At the PET-OMAD-S (machine-learned potential) level, VWTiRu (F4̄3m) shows a polycrystalline longitudinal elastic wave velocity v_l of 5.492 km/s, a transverse acoustic velocity v_T in polycrystalline form of 2.748 km/s and an elastic-constant Debye temperature T_D of 378.8 K. When YZn (Pm-3m) at ambient pressure is measured, the Debye temperature is 306.8 K (single crystal, from elastic constants, single-crystal elastic constants). At the PET-OMAD-S (machine-learned potential) level, B2 YZn (at p = 2 GPa) shows a polycrystalline longitudinal elastic wave velocity v_l of 4.249 km/s, a transverse acoustic velocity v_T in polycrystalline form of 2.298 km/s and an elastic-constant Debye temperature T_D of 276.1 K. According to GGA-PBEsol, Rb₂NaCdF₆ (Fm3̄m) has a polycrystalline longitudinal elastic wave velocity v_l of 3.836 km/s, a transverse acoustic velocity v_T in polycrystalline form of 2.049 km/s and an elastic-constant Debye temperature T_D of 267.4 K. According to PET-OMat-S (machine-learned potential), CaInLaGa (F4̄3m) has a polycrystalline longitudinal elastic wave velocity v_l of 3.420 km/s, a transverse acoustic velocity v_T in polycrystalline form of 1.774 km/s and an elastic-constant Debye temperature T_D of 194.2 K.